{"compound": "ordered Ge0.625Si0.375", "space_group": "P3m1", "system": "uniaxially strained by +3.6% along [1-100]", "method": "r2SCAN", "remark": "doubtful: the gap is so narrow that the bands may be crossed or inverted", "calculated direct gap Eg,dir [eV]": 0.101}
{"compound": "anti-Th3P4-type La4Sb3", "system": "uniaxially strained by -2.4% along [111]", "observed": "unstrained La4Sb3 (anti-Th3P4 type, I-43d): band gap = 0 eV (a metal, no gap)", "method": "PBEsol", "calculated Eg [eV]": 0.0}
{"compound": "ZrNb5CN5", "space_group": "P3m1", "method": "PBE", "density of electronic states g(E) within roughly 0.4 eV on either side of the Fermi level [states/eV per atom]": 0.289}
{"compound": "MnO", "space_group": "R-3m", "system": "-3% (0001) biaxial strain", "observed": "unstrained MnO (Fm-3m): volume = 10.97 Å³/atom (diffraction)", "method": "PBE", "mean atomic volume [A^3/atom]": 11}
{"compound": "WP2", "space_group": "C2/m", "system": "-1.5% (001) biaxial strain, out-of-plane dimension fixed", "method": "PBE", "density of electronic states g(E) within roughly 0.2 eV on either side of the Fermi level [states/eV per atom]": 0.268, "strain energy [meV atom⁻¹]": 9.543, "mean in-plane stress σ∥ (positive = tensile) [GPa]": -7.063}
{"compound": "Ni3Ag2Cu3Al4", "space_group": "P3m1", "method": "MACE-MPA-0 (machine-learned potential)", "elastic constant C44 [GPa]": 33.66, "ν (Hill average)": 0.390, "longitudinal acoustic velocity (polycrystalline average) [km s⁻¹]": 4.676, "transverse elastic wave velocity in the polycrystal [km s⁻¹]": 1.985, "Debye temperature from elastic wave velocities [K]": 281.3}
{"compound": "WZ InP", "system": "+2% [0001] uniaxial strain, lateral dimensions fixed", "observed": "InP (P63mc): band gap = 1.42 eV (nanostructure, 300 K, photoluminescence)", "method": "GW (G₀W₀@PBE)", "calculated Eg [eV]": 0.9}
{"compound": "LiIrGa2", "space_group": "Fm-3m", "method": "r2SCAN", "density of electronic states g(E) within roughly 0.2 eV on either side of the Fermi level [states/eV per atom]": 0.355, "average band velocity magnitude at EF [10⁵ m/s]": 8.715}
{"compound": "BaSrFeBiO6", "space_group": "F-43m", "method": "PBE", "remark": "not the ground state", "magnetization M [μB/atom]": 0.3}
{"compound": "GaGeSbTe4", "space_group": "I-4m2", "method": "r2SCAN+rVV10", "density of electronic states g(E) within roughly 0.2 eV on either side of the Fermi level [states/eV per atom]": 0.410}
{"compound": "KCr3O8", "space_group": "C2/m", "system": "uniaxially strained by +1% along [001]", "observed": "unstrained KCr3O8 (C2/m): volume = 14.89 Å³/atom (diffraction)", "method": "PBEsol", "mean atomic volume [A^3/atom]": 15}
{"compound": "Cu2Sb", "space_group": "P4/nmm", "system": "-1% uniaxial strain along [110]", "observed": "unstrained Cu2Sb (P4/nmm): volume = 16.28 Å³/atom (diffraction)", "method": "PBEsol", "mean atomic volume [A^3/atom]": 16}